When Al2In2NAs3 (P3m1, no. 156) is calculated with DFT-PBEsol, the cell volume per atom is 22.0 Å^3/atom.

We ran DFT (LDA) on ZrSiO4 (R-3m, no. 166) and found that its formation energy is -3.03 eV/atom. When ZrSiO4 (zircon, I41/amd) is measured, the formation enthalpy is -486 kcal/mol (298 K).

We ran DFT-r2SCAN on YCo2P2 (I4/mmm) and found that its N(E) within ~0.2 eV of EF is 0.314 states/eV per atom, its spin polarisation of the electronic states near the Fermi level is 4.88 %, its Voigt–Reuss–Hill shear modulus is 111.2 GPa, its Hill-averaged Young's modulus is 268.9 GPa, its single-crystal elastic constant C11 is 317.1 GPa and its single-crystal elastic constant C12 is 68.01 GPa.

We ran Stillinger-Weber (force field) on ZnTe (P6422) (remark: doubtful: it relaxed to a cell whose proportions differ from the given one's by over 8%) and found that its single-crystal elastic constant C44 is 32.06 GPa, its isotropic Poisson ratio (VRH) is 0.383, its longitudinal wave velocity of the polycrystalline aggregate is 3.831 km/s, its transverse elastic wave velocity in the polycrystal is 1.671 km/s and its θD from elastic constants is 187.7 K. When ZnTe (F-43m) is measured, the Poisson's ratio is 0.3 (isotropic average of measured elastic constants), the longitudinal speed of sound is 3.8 km/s (298 K) and the Debye temperature is 225 K (from low-temperature elastic constants, on a single crystal).

We ran DFT-r2SCAN on CoPtPdNi5 (P4/mmm) (-1% uniaxial strain along [110]) and found that its magnetic moment is 0.77 Bohr magnetons per atom.

When Mo3Al2 (P4/mbm) is calculated with LAK, the theoretical Eg is 0.00 eV.

We ran DFT (LDA) on Ga2ZnY3 (I4/mmm, no. 139) and found that its theoretical Eg is 0.00 eV.

We ran M06-SX on MgSn2I6 (C2/m) and found that its theoretical minimum direct band gap is 3.137 eV.

When ZnLi3Ni8Ge4 (I4/mmm, no. 139) is calculated with DFT-r2SCAN, the cell volume per atom is 11.7 Å^3/atom.

We ran MS-B86bl on AlAu4Ca5 (P4/mmm, no. 123) (at the lattice parameters of Ca5Au4In) and found that its N(E) within ~0.2 eV of EF is 0.655 states/eV per atom.

We ran DFT-PBEsol on CuSrO6I (P-31c, no. 163) ((0001) biaxial strain, ε = -3%) and found that its cell volume per atom is 13.2 Å^3/atom.

When Cd2ZnTi (P4/mmm, no. 123) is calculated with WC, the N(E) within ~0.2 eV of EF is 0.909 states/eV per atom, the average electron speed at the Fermi level is 3.243 10⁵ m/s, the Voigt–Reuss–Hill shear modulus is 42.57 GPa, the Hill-averaged Young's modulus is 112.0 GPa, the single-crystal elastic constant C11 is 125.0 GPa and the single-crystal elastic constant C12 is 94.41 GPa.

We ran r²SCAN-L on PtCo2 (P-3m1, no. 164) and found that its magnetic moment is 1.28 Bohr magnetons per atom.

We ran DFT-r2SCAN on Rh6NdGe4 (P-6m2, no. 187) (4 GPa) and found that its relative change in volume ΔV/V0 is -1.954 %.

We ran MS0 on C6H10Cl4N4Pt (P-1, no. 2) (1.5 GPa) and found that its CBM effective mass is 2.52 m_0.

We ran DFT-PBEsol on Rh2BaGe2 (I4/mmm, no. 139) and found that its formation energy is -0.77 eV/atom.